Calculated properties

Sn2ScTaO6 (Fm-3m), under an applied pressure of 5 GPa | r2SCAN | electron effective mass: 0.26 m_e
RuCuAl (F-43m), +3% biaxial strain in the (111) plane | RPBE | V/N: 16 Å3/atom
RbCaBr2I (Pmma), uniaxial [001] strain of +2.4%, laterally clamped | LDA | electron effective mass: 0.33 m_e
Mo (Im-3m) | PBEsol | electronic DOS in a window of about ±0.2 eV centered on the Fermi energy: 0.625 states/eV per atom | average Fermi velocity: 7.903 10⁵ m/s | polycrystalline shear modulus in the Voigt-Reuss-Hill approximation: 124.8 GPa | polycrystalline Young's modulus (Hill): 326.0 GPa | C11: 492.2 GPa | C12: 173.8 GPa [experiment: shear modulus = 120 GPa (polycrystal, arc-cast), Young's modulus = 329 GPa (fibre), C11 = 460 GPa (bcc), C12 = 163 GPa (body-centered cubic, quoted earlier experiment)]
Sc2GaAlO6 (Cm), [100] axis strained uniaxially by -1% | PBEsol (remark: doubtful) | orientationally averaged effective hole mass (harmonic average): 3.550 m_e
NbWMo (I4mm) | PBE | computed E_gap: 0.0 eV
KLaTe2 (R-3m) | LDA | V/N: 36 Å3/atom [experiment: volume = 38.36 Å³/atom (diffraction)]
BST50 (BaSrTi2O6) (Imm2) | PBE | lattice parameter a: 5.678 Å | lattice parameter b: 7.918 Å | length of lattice vector c: 5.713 Å | density: 5.388 g/cm3 | mean nearest-neighbor separation: 2.062 Å